Simulation summary

We ran the RPA on formation and cohesion (on r²SCAN's orbitals) on C15 HfCo2 (remark: from ferromagnetic hcp Co) and found that its RPA energy of formation ΔE_f is -0.26 eV atom⁻¹. Experimentally, it has a formation enthalpy of -118 kJ/mol (by direct synthesis calorimetry). When Hg4CdTe5 (P21) is calculated with r²SCAN+rVV10, the area-weighted mean surface energy from the Wulff construction is 0.16 J/m², the percentage of total facet area from the dominant form in the equilibrium morphology is 51 %, the flatness of the minimum-surface-energy crystal shape is 1.53 and the formation energy of a 5-nanometer particle is -0.129 eV atom⁻¹. When SrHf8C2N8 (Cmcm) is calculated with r²SCAN, the volume is 12.6 Å³ per atom. When the (10-11) LiSbTe2 surface (P-3m1) is calculated with r²SCAN+rVV10, the surface energy σ is 0.35 J/m². When BaHfP2 (R-3m) is calculated with r²SCAN, the volume is 24.5 Å³ per atom. We ran PET-MAD, on structures that it relaxed and DFT didn't on the (101) CoNi2Bi2S2 surface (I212121) (remark: on the second side of (101), next to Co) and found that its energy barrier for dissociating gaseous H2 on the surface from a machine learning force field (MLFF), with structures optimised by the same model is 0.60 eV, its dissociation barrier of adsorbed H2 (MLIP, on MLIP-relaxed structures) is 1.02 eV and its MLIP transition-state energy for H2 dissociation on MLIP-relaxed structures is 0.60 eV. When the (001) TiMo2Au surface (P42/mmc) is calculated with r²SCAN, the surface energy σ is 2.32 J/m². When Na2PbSn(SO4)3 (P213) is calculated with r²SCAN, the ρ is 4.03 g cm⁻³, the decomposition energy ΔE_d (compound minus competing phases) is 39 meV/atom and the cohesive energy is 4.37 eV atom⁻¹. When Y3Hf2N5 (R-3m) is calculated with r²SCAN, the bulk elastic modulus is 212 GPa. We ran r²SCAN on KSc8Ta4C8Cl8 (R-3m) and found that its formation energy from the elements is -1.55 eV atom⁻¹. We ran HSE06 on InAlS3 (P31c) and found that its computed band gap is 2.76 eV. When ilmenite-type LiTaO3 is calculated with r²SCAN+rVV10, the volume is 11.0 Å³ per atom. Experiment gives LiTaO3 (R3c) a volume of 10.57 Å³/atom (293 K, diffraction).